ZnMg4Ca2, slab model of the (0001) surface, approximately 15 Å thick, indexed in the ordered unit cell, with Ag on the outermost Mg sites by MS0 (remark: doubtful) => near-Fermi-level density of states (DOS, window half-width ≈ 0.2 eV) 0.594 states/eV per atom
Cu2ThBa2S5 (space group C2/m), Mg_Cu defect, 1 of 6 replaced by r2SCAN+rVV10 => computed largest energy gap near the Fermi level 1.043 eV, computed E_LUMO − E_HOMO 0.000 eV; vs observed: undoped Cu2ThBa2S5 (C2/m): band gap 1.86 eV (single crystal, single-crystal optical measurement)